First-principles data

compound, symmetry, system, theory, result, experiment
tetragonal Sr₂CoFeO₆, "I4/mmm, #139", -, r2SCAN, max. atomic moment 2.75 μ_B; saturation magnetisation μ_0M_s 0.72 T; magnitude of the spin polarization at the Fermi level 4 %, "SrFe0.5Co0.5O3 (alloy, Pm-3m): saturation moment per atom 0.6 μB"
rhombohedral HfMn₃Rh₃Pd, "R3̄m, #166", -, r2SCAN, atomic volume 15.1 Å^3/atom, -
monoclinic V₂OBr₄, "C2/c, #15", -, r2SCAN+U+rVV10, atomic volume 24.1 Å^3/atom, -
orthorhombic KLaTc₂O₆, "Pmma, #51", -, r2SCAN, calculated density 6.28 g/cc; formation energy ΔEcp relative to the most competing phases -66 meV atom⁻¹; atomisation energy per atom 5.76 eV/atom, -
Li2FeO3, C2/c, "double counting: following, kelvin: 600", "PBEsol+DMFT at 600 K, paramagnetic", paramagnetic DFT+DMFT gap 0.0 eV; largest dynamically screened local magnetic moment along a single axis in the paramagnetic phase (DMFT) 3.8 μ_B; largest single-axis instantaneous local moment from dynamical mean-field theory 3.96 μ_B, -
CsMn4As3, P63/mmc, -, r2SCAN+rVV10, magnetic moment 0.00 μB/atom, -
tetragonal MnFeF₄, "I4₁md, #109", -, r2SCAN+rVV10, ΔHf -2.64 eV/atom, -
α-CsCrCl3, P63/mmc, -, PBE, calculated density 3.30 g/cc; formation energy ΔEcp relative to the most competing phases 83 meV atom⁻¹; atomisation energy per atom 3.25 eV/atom, -
PdI2Br, C2, -, r2SCAN+rVV10, calculated density 5.96 g/cc; formation energy ΔEcp relative to the most competing phases 24 meV atom⁻¹; atomisation energy per atom 2.45 eV/atom, -
hexagonal CaEuAs₂, "P6₃/mmc, #194", -, r2SCAN+U, ΔE(2+ → 3+) 0.61 eV per ion; relative volume decrease for the 2+ → 3+ valence transition 5.1 %, -
rhombohedral NpRu₂Zn, "R3̄m, #166", -, PBE, atomic volume 17.1 Å^3/atom, -
triclinic Li₂CoTcO₄, "P1̄, #2", -, r2SCAN+U, calculated density 5.26 g/cc; formation energy ΔEcp relative to the most competing phases 20 meV atom⁻¹, -